Computed values

rSCAN run on SnSiC2 (Pmm2) finished: theoretical E_g = 0.00 eV
GGA-PBEsol run on NiCr2O4 (Fd-3m), +3% biaxial strain in the (001) plane finished: DOS within ~0.4 eV of E_F = 0.500 states/eV per atom, spin polarisation of the electronic states near the Fermi level = 98.09 %, maximum spin magnetic moment on a single atom = 2.658 μB, E_strain = 9.214 meV per atom, direction-averaged in-plane stress σ_ip (positive for tension) = 5.657 GPa; vs measured: unstrained NiCr2O4 (Fddd): ordered moment 1.83 μB (for Ni, 2 K, neutron powder diffraction)
PET-MAD-S 1.6 (machine-learned potential) run on Cd4SSeTe2 (Pmm2) finished: ΔH_f = -0.53 eV per atom
r2SCAN+D3(BJ) run on WMoSe2Te2 (P-6m2), +0.75% biaxial strain in the (0001) plane finished: cell volume per atom = 23.1 A^3/atom